{"compound": "Zn₂SnO₄ (zinc orthostannate)", "space_group": "I4̄2d", "method": "HSE", "atomic volume [Å³ per atom]": 13.3}
{"compound": "AlGa₂P₂Sb", "space_group": "Cm", "system": "-1% biaxial strain in the (100) plane", "method": "DFT-LDA", "atomic volume [Å³ per atom]": 21.9}
{"compound": "RuGe", "space_group": "Pm3̄m", "method": "r2SCAN+SOC", "atomic volume [Å³ per atom]": 13.6}
{"compound": "HfZrGe2O8", "space_group": "I-4m2", "system": "-0.8% biaxial strain in the (100) plane", "method": "PET-MAD-S 1.6 (machine-learned potential)", "atomic volume [Å³ per atom]": 11.6}
{"compound": "Ta₂NbC₂Si", "space_group": "I4mm", "method": "r²SCAN", "atomic volume [Å³ per atom]": 14.1}
{"compound": "ScTiPd₂", "space_group": "P4/mmm", "method": "GGA-PBEsol", "atomic volume [Å³ per atom]": 16.4}
{"compound": "KAg₃ZrSe₄", "space_group": "P4̄3m", "method": "HISS", "atomic volume [Å³ per atom]": 30.8}
{"compound": "GaAl6Sb3As4", "space_group": "C2/m", "method": "GGA-PBEsol", "atomic volume [Å³ per atom]": 20.3}
{"compound": "Ag₂GaAlO₄", "space_group": "Pnnm", "method": "PET-OMAD-S (machine-learned potential)", "atomic volume [Å³ per atom]": 11.4}
{"compound": "chalcopyrite copper indium sulfide", "method": "DFT-LDA", "atomic volume [Å³ per atom]": 20.1, "experimental value": "volume = 21.04 Å³/atom (diffraction)"}
{"compound": "Cr3Si-type Nb₃Si", "system": "+3% biaxial strain in the (001) plane", "method": "r²SCAN", "atomic volume [Å³ per atom]": 17.2, "experimental value": "unstrained Nb3Si (Pm-3m): volume = 18.79 Å³/atom (diffraction)"}
{"compound": "TiPtZn", "space_group": "Cmcm", "method": "vdW-DF2", "atomic volume [Å³ per atom]": 16.7}